orthorhombic In₃BP₂As₂ (Amm2) by AM05 -> computed band gap 0.00 eV
orthorhombic ordered Ga₀.₅Al₀.₅As (Pmm2), keeping the GaAlP₂ lattice by DFT (r2SCAN) (remark: without LO-TO splitting) -> highest optical phonon frequency at Γ 425 cm-1
trigonal VNbN (P31m) by MACE-MPA-0 (machine-learned potential) -> arithmetic mean of the Voigt and Reuss shear moduli 72.15 GPa, polycrystalline Young's modulus (Hill) 196.4 GPa, stiffness matrix element C11 357.8 GPa, stiffness matrix element C12 179.1 GPa, stiffness matrix element C13 181.1 GPa, stiffness matrix element C33 325.9 GPa
orthorhombic Sn₃CdO₄ (Amm2), -1% (001) biaxial strain by rVV10 -> DOS near E_F (about ±0.2 eV) 0.049 states/eV per atom, strain energy per atom 1.463 meV/atom, average in-plane stress (σ_xx + σ_yy)/2 (tensile > 0) -1.299 GPa
cubic Mg₂Ca₆O (Fm3̄m) by SOGGA -> DOS near E_F (about ±0.2 eV) 0.829 states/eV per atom
CsRbLiInH6 (P3m1), -0.8% biaxial strain in the (0001) plane by DFT (r2SCAN) -> lowest zone-center optical phonon frequency (negative if imaginary) 45.85 cm-1, mean electronic dielectric constant ε_∞ 3.320, directionally averaged long-wavelength refractive index 1.822, birefringence n_∥ − n_⊥ relative to the optic axis 0.060
triclinic ordered TlInBr₀.₅Cl₂.₅ (P1) by DFT (r2SCAN) -> orientationally averaged effective hole mass (harmonic average) 1.041 m_0, arithmetic mean of the Voigt and Reuss shear moduli 3.25 GPa, polycrystalline Young's modulus (Hill) 9.06 GPa, highest zone-center phonon frequency of the computed cell 252.4 cm-1, VRH Poisson's ratio 0.395, polycrystalline longitudinal elastic wave velocity v_l 2.024 km s⁻¹
tetragonal ordered Mg₀.₂Zn₀.₈Te (I4̄m2) by PET-MAD-S 1.6 (machine-learned potential) -> E_form -0.69 eV per atom
rhombohedral ScAgSe₂ (R3̄m) by hybrid DFT (HSE06) -> computed band gap 1.88 eV
orthorhombic HgSbS₃ (Cmc2₁) by rVV10 -> volumetric mass density 5.672 g/cm³, mean nearest-neighbour distance 2.549 Å, lattice parameter a 3.892 Å, b-axis lattice constant 18.21 Å, cell parameter along the c axis 6.914 Å, average of the 5 shortest interatomic distances from the Hg site 2.898 Å
Y2In2GaN5 (R-3m) by DFT (r2SCAN) -> computed band gap 1.66 eV
thortveitite-type scandium pyrogermanate (C2/m), +1.5% (100) biaxial strain by DFT (r2SCAN) -> lowest zone-center optical phonon frequency (negative if imaginary) -25.48 cm-1
In3Al2AsSb4 (R3m), -1.5% biaxial strain in the (0001) plane by BEEF-vdW -> lowest zone-center optical phonon frequency (negative if imaginary) 25.23 cm-1
BaHfN2 (P4/nmm) by hybrid DFT (HSE06) (remark: doubtful: the pseudopotential, basis or grid may have caused an error) -> computed minimum vertical band gap 1.994 eV; vs experiment: smallest direct gap 2.18 eV (298 K, diffuse reflectance)
alpha-cristobalite GeO2 (P41212), +1.5% uniaxial strain along [100] by DFT (r2SCAN) -> static ε_r 5.3; vs experiment: unstrained GeO2 (phase not stated): static permittivity 7.44 (in the basal plane, 298 K, infrared)
monoclinic AlZnNi₃Sr (P2/m) by DFT (PBEsol) (remark: without LO-TO splitting) -> highest optical phonon frequency at Γ 326 cm-1
rhombohedral Mo₂TaTiO₆ (R3), keeping the TiVMo₂O₆ lattice by DFT (r2SCAN) -> computed band gap 0.00 eV
Mg4TeSe3 (P-43m) by DFT (PBEsol) -> birefringence n_∥ − n_⊥ relative to the optic axis 0.000
white tin (tin) by OFR2 -> cell volume per atom 26.9 A^3/atom; vs experiment: volume 27.06 Å³/atom (298 K, diffraction)
tetragonal ordered CuSn₀.₅Ge₀.₅Te₂ (I4̄2m) by DFT (r2SCAN) -> lowest zone-center optical phonon frequency (negative if imaginary) 23.06 cm-1
tetragonal CuRhIr₂ (I4̄m2) by SCAN -> computed band gap 0.00 eV
tetragonal SnLaMg (I4/mmm) by SevenNet-l3i5 (machine-learned potential) -> bulk modulus K 50 GPa
trigonal Cu₂HgSrAs₂ (P3̄m1) by r2SCAN+SOC -> computed band gap 0.00 eV
hexagonal LiIBr₂ (P6₃/mmc) by DFT (PBEsol) (remark: doubtful) -> static ε_r 12.3